Computed values

compound, symmetry, system, theory, result, experiment
Bi1 S1 Sb1 Te2, P1, "neutral antimony vacancy (3-fold site), 30-atom host supercell, chemical potentials taken from the elemental phases", MACE-MPA-0+D3(BJ) (machine-learned potential), energy of formation 1.28 eV, -
Nb10MoWSn4, I-42m, -, r²SCAN, heat of formation -0.19 eV atom⁻¹, -
As2 Rh2 Sr1, P2_1/c, -, r²SCAN, lattice constant a 4.226 angstrom; b lattice parameter 11.40 angstrom; length of lattice vector c 8.433 angstrom, "a = 4.212, b = 11.056, c = 8.43 Å (monoclinic alpha phase, single crystal, 300 K, single-crystal XRD, on the paper's own axes)"
Ba3 Mn1 O9 Ti2, P-3m1, "neutral lithium at an interstitial site, 45-atom supercell", AM05, total magnetization of the cell 9.986 μ_B; largest single-site spin moment (m_max) 3.451 μ_B, -
TaCo, Cmcm, "(010) surface, 4.1 Å film", AM05, work function φ 3.38 eV, -
Pd1 Pt5 Te12, C2/m, -, r²SCAN+D3(BJ), electronic DOS in a window of about ±0.4 eV centered on the Fermi energy 0.340 states/eV per atom, -
Pd1 Ta3, Pm-3n, "neutral palladium on the tantalum site, 32-atom supercell", vdW-DF-cx, electronic DOS in a window of about ±0.4 eV centered on the Fermi energy 0.917 states/eV per atom, -
Y3GaO, Cmcm, -, PBEsol, Debye temperature from elastic constants 362.0 K, -